Formula & Symmetry & Method & Result & experiment \\
\hline
BaNb3Te3 & P21/m & r²SCAN+rVV10 & mean Bader effective charge QB of Ba 1.39 e; mean Bader effective charge QB of Nb 0.59 e; mean Bader effective charge QB of Te -1.05 e & - \\
Na2Ra2UO2S4 & P-1 & r²SCAN shifted to the HSE06 gap & refractive index at 589 nm in a direction 24° from the a axis 2.08; index of refraction at 589 nm for light polarized 41° from the c-axis 2.30; n (λ = 589 nm, E at 52° to b) 2.38 & - \\
LaCo5P2 & Immm & r2SCAN & Js 0.27 T; spin polarization P at the Fermi energy -16 % & - \\
La12Co6Sn & Im-3 & r2SCAN & magnetic moment per atom 0.03 μB per atom & - \\
Na2LaNpO6 & P21/c & r2SCAN & energy offset of the second conduction band from the first 0.00 eV; mh 4.3 m_0; hole density-of-states effective mass 7.4 m_0; effective density of states for holes at T = 300 K 5.1e+20 cm^-3; energy offset between the first and second valence bands 0.00 eV & - \\
C6HN2OS4 & Fdd2 & r²SCAN+rVV10 & volume 13.5 Å³ per atom & volume = 15.56 Å³/atom (296 K, diffraction) \\
Ca2AlGeAs & P21/m & r2SCAN & K/G 1.82; longitudinal acoustic velocity 5.09 km s⁻¹; shear-wave speed cs 2.86 km s⁻¹; average elastic wave velocity vm 3.19 km s⁻¹; TD 326 K; minimum phonon thermal conductivity 0.71 W/m-K & - \\
ScHfNiIr & F-43m & r2SCAN & magnetic moment per atom 0.00 μB per atom & - \\